Computed values

| formula | space group | system | experiment | method | calculated direct gap Eg,dir [eV] |
|---|---|---|---|---|---|
| InAl2As3 | C222 | uniaxial [010] strain of +0.8% | - | r²SCAN | 1.632 |
| Cd2Sn3O8 | C2/m | on the lattice of Zn2Sn3O8 | - | HSE06@PBE | 3.091 |
| Ge3Si3N8 | Pm | (100)-plane biaxial strain: +1% | - | HSE06@PBE | 4.409 |
| InP | - | uniaxial [110] strain of -0.75% | unstrained InP (sphalerite, F-43m): band gap 1.35 eV (at Γ) | DFT-LDA | 0.581 |
| CuTaS3 | Pnma | ε_biax = +1.5% in the (001) plane, all other strains zero | CuTaS3 (Pnma): optical gap 1.0 eV (roughly, at an unstated temperature, by diffuse reflectance, on a powder) | HSE | 1.173 |
| NaH2Sb3O9 | P-1 | - | - | HSE06@PBE | 3.668 |
| MgHg4S5 | R3m | - | - | GGA-PBE | 0.210 |
| GeSi4C5 | I-4m2 | uniaxial [110] strain of +1.2% | - | GGA-PBEsol | 1.405 |
| InGa3Te4 | P3m1 | - | - | HSE06@PBE | 0.810 |
| Ba2SnTiO6 | P4/mmm | - | - | PBEsol0 | 4.783 |
| WMoSe4 | P-6m2 | ε_biax = +2% in the (0001) plane, all other strains zero | unstrained WMoSe4 (alloy, P63/mmc): smallest direct gap 1.56 eV (optical absorption at room temperature) | HSE06@PBE | 1.559 |
| Zr2GeSiO8 | P3 | - | - | GGA-PBEsol | 4.720 |
| MgCdSSe | R3m | uniaxial [0001] strain of +2.4% | - | GLLB-SC | 3.162 |
| double perovskite Ba2ScNbO6 | - | - | - | HSE | 4.104 |
| HgTe | P3221 | - | HgTe (F-43m): band gap 0 eV (a semimetal, at an unstated temperature) | HSE | 0.993 |
| low quartz (SiO2) | - | uniaxial [1-100] strain of +3% | unstrained SiO2 (P42/mnm): optical gap 8.75 eV (single crystal, 290 K, optical absorption threshold) | GW (G₀W₀@PBEsol) | 9.082 |